{"formula": "AlB2-type chromium diboride", "xc": "AM05", "C33 [GPa]": 419, "C44 [GPa]": 196, "C66 [GPa]": 160, "measured": "C33 = 343.3 GPa (single crystal, 300 K, rectangular parallelepiped resonance), C44 = 143.1 GPa (single crystal, 300 K, rectangular parallelepiped resonance), C66 = 233.2 GPa (single crystal, 300 K, rectangular parallelepiped resonance)"}
{"formula": "potassium metavanadate (KVO₃)", "sg": "#57", "xc": "r²SCAN+rVV10", "energy of cohesion [eV/atom]": 5.45}
{"formula": "U3Si", "sg": "I4/mcm", "xc": "r2SCAN", "energy of cohesion [eV/atom]": 5.52}
{"formula": "cubic boron arsenide", "sg": "#216", "xc": "rev-vdW-DF2", "average volume per atom [Å^3/atom]": 13.8, "measured": "volume = 13.63 Å³/atom (diffraction)"}
{"formula": "chalcopyrite zinc tin arsenide", "sg": "#122", "xc": "r²SCAN+rVV10", "average volume per atom [Å^3/atom]": 25.0, "measured": "volume = 25.04 Å³/atom (diffraction)"}
{"formula": "CsLaP₄O₁₂", "sg": "#4", "xc": "r²SCANh", "unit-cell parameter a [Å]": 7.253, "unit cell dimension b [Å]": 9.324, "c-axis length [Å]": 8.870, "unit cell parameter beta [degrees]": 99.37}
{"formula": "Hg₃AsS₄Br", "sg": "#186", "xc": "r²SCANh", "calculated lowest direct bandgap [eV]": 2.61}
{"formula": "CsHoZnTe₃", "sg": "#63", "xc": "r²SCAN0", "unit-cell parameter a [Å]": 4.399, "unit cell dimension b [Å]": 17.061, "c-axis length [Å]": 11.644, "measured": "a = 4.376, b = 16.721, c = 11.582 Å (153 K, X-ray diffraction, on the paper's own axes)"}
{"formula": "double perovskite tricalcium tungstate", "xc": "r²SCANh", "unit-cell parameter a [Å]": 5.519, "unit cell dimension b [Å]": 5.802, "c-axis length [Å]": 9.678, "unit cell parameter beta [degrees]": 124.48, "measured": "a = 5.546, b = 5.809 Å (powder X-ray diffraction, on the paper's own axes)"}
{"formula": "perovskite BaZrS3", "sg": "Pnma", "xc": "LDA", "ΔHf [eV/atom]": -1.95}
{"formula": "barium hexaferrite (BaFe₁₂O₁₉)", "xc": "B3LYP", "unit-cell parameter a [Å]": 5.933, "c-axis length [Å]": 23.423, "measured": "a = 5.892, c = 23.198 Å (298 K, XRD)"}
{"formula": "LaFe4Sb12", "sg": "Im-3", "xc": "LDA", "longitudinal acoustic velocity (vL) [km s⁻¹]": 4.79, "vT [km s⁻¹]": 2.77, "Debye temp. [K]": 327, "measured": "longitudinal speed of sound = 4.6 km/s (skutterudite, 298 K, 99% dense), transverse speed of sound = 2.71 km/s (skutterudite, 298 K, 99% dense), Debye temperature = 305 K"}
{"formula": "hexagonal copper(II) sulfide", "xc": "PBE+D3", "remark": "without LO-TO splitting", "highest Γ-point phonon frequency [cm^-1]": 450, "measured": "CuS (P63/mmc): highest zone-centre phonon = 475 cm⁻¹ (film, Raman spectroscopy)"}
{"formula": "InSb₂Se₄Br", "sg": "#12", "xc": "HSE06", "ΔHf [eV/atom]": -0.47}
{"formula": "ErBiW₂O₉", "sg": "#62", "xc": "r²SCAN0", "ΔHf [eV/atom]": -2.46}
{"formula": "cobalt(II) bromide (CoBr₂)", "sg": "#164", "xc": "rev-vdW-DF2", "calculated lowest direct bandgap [eV]": 0.18, "measured": "CoBr2 (P-3m1): band gap = 3.0 eV (film, 1 layer, scanning tunnelling spectroscopy)"}
{"formula": "erbium phosphate (ErPO₄)", "sg": "#141", "xc": "PBE0", "unit-cell parameter a [Å]": 6.852, "c-axis length [Å]": 5.963, "measured": "a = 6.851, c = 5.997 Å (xenotime, single crystal, single-crystal X-ray diffraction)"}
{"formula": "1T-platinum disulfide", "case": "geometry: r2SCAN-rVV10", "xc": "DD-r²SCANH with spin-orbit coupling", "calculated energy gap [eV]": 1.16, "measured": "band gap = 0.95 eV"}
{"formula": "tetragonal Fe2B", "sg": "I4/mcm", "xc": "LAK", "average volume per atom [Å^3/atom]": 9.6, "measured": "volume = 9.24 Å³/atom (diffraction)"}
{"formula": "Mn₃Sn", "sg": "#194", "xc": "PBE", "longitudinal acoustic velocity (vL) [km s⁻¹]": 4.71, "vT [km s⁻¹]": 2.57, "Debye temp. [K]": 347}
{"formula": "Ba2SmInTe5", "sg": "Cmc21", "xc": "vdW-DF2", "remark": "4f levels left out", "calculated lowest direct bandgap [eV]": 0.48}
{"formula": "cubic perovskite barium zirconate", "xc": "BEEF-vdW", "C33 [GPa]": 284, "C44 [GPa]": 85.9, "C66 [GPa]": 85.9}
{"formula": "B20 cobalt monosilicide", "sg": "#198", "xc": "vdW-DF3-opt2", "average volume per atom [Å^3/atom]": 10.8}
{"formula": "spinel iron chromite", "xc": "PBEsol", "average volume per atom [Å^3/atom]": 10.1, "measured": "volume = 10.50 Å³/atom (diffraction)"}
{"formula": "Pt₂B", "sg": "#194", "xc": "HSE06", "ΔHf [eV/atom]": -0.25}
{"formula": "chalcopyrite zinc tin phosphide", "sg": "#122", "xc": "LDA", "remark": "the highest polar mode's", "νTO(Γ) [cm^-1]": 358}
{"formula": "Na₂CdSnS₄", "sg": "#5", "xc": "B3LYP", "average volume per atom [Å^3/atom]": 28.1}
{"formula": "TlAgTe₂", "sg": "#119", "xc": "rev-vdW-DF2", "ΔHf [eV/atom]": -0.02, "measured": "formation enthalpy = -62.1 kJ/mol (298 K, EMF)"}
{"formula": "C15 TaCo₂", "xc": "PBE+D3", "ΔHf [eV/atom]": -0.25}
{"formula": "zinc-blende magnesium sulfide", "xc": "revPBE+D3", "ΔHf [eV/atom]": -1.46, "measured": "MgS (Fm-3m): formation enthalpy = -346 kJ/mol (298.15 K)"}
{"formula": "sigma-Ta2Al", "sg": "P42/mnm", "xc": "HSE06", "average volume per atom [Å^3/atom]": 17.0}
{"formula": "yttrium barium copper oxide (Ba₂YCu₃O₇)", "sg": "#47", "xc": "r²SCAN+U", "average volume per atom [Å^3/atom]": 13.3, "measured": "volume = 13.24 Å³/atom (diffraction)"}